4H-tin disulfide, Mo at the Sn position, substitution level 1/8
functional: MGGAC
remark: doubtful
calculated maximum gap around the Fermi energy: 0.380 eV
observed: undoped SnS2 (4-layer polytype, P63mc): band gap 2.22 eV (optical absorption)

RuRhAlSi (F-43m), neutral Al-on-Si antisite, 32-atom cell, from the pure elements
functional: AM05
remark: doubtful: it includes the strain energy of another functional's geometry
E<sub>form</sub>: -0.74 eV